Calculated properties

## diamond (carbon), under biaxial strain of +3% in the (110) plane
r²SCAN results
ε(0): 5.9
measured: unstrained C (diamond, Fd-3m): static permittivity 5.58 (300 K, 0-3 kHz)

## tetragonal ZnCoZrSc in P4mm, no. 99
r²SCAN results
magnetic moment per atom: 0.21 μB/atom

## cubic potassium metatantalate, uniaxial strain ∥ [110]: +0.5%
DFT-LDA results
volume: 12.3 Å³/atom
measured: unstrained KTaO3 (Pm-3m): volume 12.69 Å³/atom (298 K, diffraction)

## orthorhombic Pt2PdMnO6 in Cmmm, no. 65
PBEsol+SOC results
remark: not the ground state
theoretical band gap: 0.00 eV